Calculated properties

r2SCANh gives monoclinic strontium aluminate an average volume per atom of 14 Å3/atom. Measurements on SrAl2O4 (P21) find a volume of 13.71 Å³/atom (diffraction).
r2SCAN+U predicts that MgV3O8 in P21/c has an average volume per atom of 12 Å3/atom.
r²SCAN gives Hf4Fe4Ge7 in I4/mmm, tetragonal an average volume per atom of 15 Å3/atom.
r²SCAN predicts that α-Na2PtO3 has an average volume per atom of 11 Å3/atom. Experimentally, it has a volume of 11.23 Å³/atom (diffraction).